DFT results

crystal	space group	system	theory	remark	result	experimental value
rhombohedral ordered CdS₀.₈Te₀.₂	No. 160	-	DFT-HSE06	-	calculated electronic band gap 0.65 eV	CdS0.8Te0.2 (alloy): optical gap = 2.0 eV (film, direct allowed transition, Tauc plot)
hexagonal SnSTe	No. 186	under uniaxial strain of -1% in the [11̄00] direction	HSE06+D3(BJ)	-	calculated electronic band gap 0.00 eV	-
rhombohedral ordered In₀.₅Al₀.₅P₀.₅Sb₀.₅	No. 160	-	DFT-r2SCAN	-	formation energy from the elements -0.29 eV/atom	-
rhombohedral ordered In₀.₂Ga₀.₈P₀.₄As₀.₆	No. 160	-1.2% isotropic strain within the (0001) plane	DFT-PBEsol	-	cell volume per atom 22.3 A^3/atom	-
monoclinic Pd₂AuIn₄	No. 12	shear strain of +1.5% between the [010] and [001] directions	DFT-PBEsol	doubtful: the k-mesh, or the interpolation on it, may be too coarse	lowest zone-centre optic mode frequency (negative when imaginary) 65.27 cm-1	-
tetragonal PtCo₃Al₄	No. 123	-	DFT-PBEsol	-	calculated electronic band gap 0.00 eV	-
rhombohedral ZnIn₄P₄S	No. 160	-	DFT-HSE06	-	lowest zone-centre optic mode frequency (negative when imaginary) 40.09 cm-1	-
monoclinic GaAl₃PN₃	No. 6	-	DFT-r2SCAN	-	crystal density 3.688 g/cm3; average nearest-neighbor distance 1.964 Å; unit-cell parameter a 4.581 Å; unit cell dimension b 3.292 Å; unit cell dimension c 6.676 Å; angle β between the conventional lattice vectors a and c 90.50 °	-
orthorhombic Sr₂Au	No. 58	-	MACE-MPA-0 (machine-learned potential)	without LO-TO splitting	ω_max(Γ) 118 cm-1	-
orthorhombic SrCa₂O₃	No. 71	-	DFT-r2SCAN	-	formation energy from the elements -2.93 eV/atom	-
rhombohedral ordered MnS₀.₂Se₀.₆Te₀.₂	No. 160	lattice parameters set to Zn₅SSe₃Te values	DFT-r2SCAN	-	magnetic moment 2.48 Bohr magnetons per atom	-
tetragonal Ba₂BeN₂	No. 139	-	DFT-r2SCAN	-	unit-cell parameter a 4.104 Å; unit cell dimension c 12.14 Å; crystal density 5.062 g/cm3; average nearest-neighbor distance 2.006 Å; minimum first-shell distance around N 1.543 Å; d_max from N to its first coordination shell 1.543 Å	-
cubic Pt₂CuAs	No. 225	-	DFT-HSE06	-	cell volume per atom 14.6 A^3/atom	-
monoclinic ordered Rb₀.₅K₁.₅N₂F	No. 8	P = 15 GPa	AM05	-	DOS near EF (about ±0.2 eV) 0.332 states/eV per atom	-
trigonal Ni₂AgCuIn₂	No. 156	-1% isotropic strain within the (112̄0) plane	SevenNet-l3i5 (machine-learned potential)	-	strain energy 1.150 meV per atom; avg. in-plane stress (+ = tension) -1.198 GPa	-
cubic LiRhNiIn	No. 216	-	DFT-PBEsol	-	lowest zone-centre optic mode frequency (negative when imaginary) 161.4 cm-1	-
NbNi	P4/nmm	-	AM05	-	formation energy from the elements -0.15 eV/atom	Nb6.5Ni6.5 (alloy, R-3m): formation enthalpy = -293.8 kJ/mol (calorimetry)
stannite Cu₂CdSnTe₄	-	-	DFT-PBEsol	-	formation energy from the elements -0.17 eV/atom	-
Rb2AcBiS4	P2/m	-	DFT-r2SCAN	-	unit-cell parameter a 7.447 Å; unit cell dimension b 4.320 Å; unit cell dimension c 8.096 Å; crystal density 4.926 g/cm3; average nearest-neighbor distance 3.022 Å; angle β between the conventional lattice vectors a and c 107.9 °	-
CaMgPtGe2	I-4m2	-	DFT-PBEsol	-	elastic modulus C33 175.4 GPa; elastic modulus C44 50.26 GPa; directionally averaged bare plasma frequency 4.372 eV; Drude plasma frequency for light polarized in the basal plane 4.527 eV; intraband plasma frequency ωp (E ∥ c) 4.042 eV; direction-averaged ρλ 18.80 10⁻¹⁶ Ω m²	-
BaCdSe2O6	R-3	-	r²SCAN+D3(BJ)	-	formation energy from the elements -1.58 eV/atom	-
rhombohedral BiGaF₆	No. 148	lattice parameters set to BiInF₆ values	DFT-PBEsol	doubtful: a control may not isolate what it is meant to, or may not be quite as described	total (electronic + ionic) dielectric constant 9.7	-
monoclinic InGaNSb	No. 6	-	HISS	-	calculated electronic band gap 0.00 eV	-
tetragonal CrNi₃Zn₂	No. 123	-	DFT-r2SCAN	without LO-TO splitting	ω_max(Γ) 299 cm-1	-
tetragonal HfGe₅N₈	No. 82	-	DFT-r2SCAN	doubtful	reciprocal of the direction-averaged inverse hole effective mass 1.110 mₑ	-
SrZn2	P4/nmm	on the lattice of SrAl2	DFT-r2SCAN	-	average nearest-neighbor distance 2.860 Å; mean bond length between the Zn site and its 4 nearest neighbours 2.625 Å	-
HgNi	Pm-3m	-1.5% biaxial strain in the (001) plane	DFT-HSE06	-	DOS near EF (about ±0.2 eV) 0.414 states/eV per atom; Fermi velocity averaged over the Fermi surface 8.261 10⁵ m/s; strain energy -0.492 meV per atom; avg. in-plane stress (+ = tension) -0.025 GPa	-
cubic HfRuCoSi	No. 216	-	DFT-PBEsol	-	magnetic moment 0.25 Bohr magnetons per atom	-
wurtzite InP	P63mc	-1.6% uniaxial strain along [11-20]	DFT-r2SCAN	-	cell volume per atom 25.6 A^3/atom	unstrained InP (F-43m): volume = 25.27 Å³/atom (diffraction)
hcp copper	-	-	TM	-	DOS near EF (about ±0.2 eV) 0.326 states/eV per atom; Fermi velocity averaged over the Fermi surface 9.482 10⁵ m/s	-
Cd5S3Te2	C2	-	DFT-PBEsol	doubtful	total (electronic + ionic) dielectric constant 11.3	-
orthorhombic ordered Ta₀.₅Nb₀.₅N	No. 36	-	DFT-PBEsol	-	isotropic shear modulus μ (Hill approximation) 242.0 GPa; Hill-averaged Young's modulus 590.4 GPa; VRH Poisson's ratio 0.220; longitudinal sound velocity vl (polycrystalline) 7.566 km s⁻¹; transverse wave speed cT in a polycrystalline solid 4.535 km s⁻¹; θD from the mean sound velocity 679.0 K	-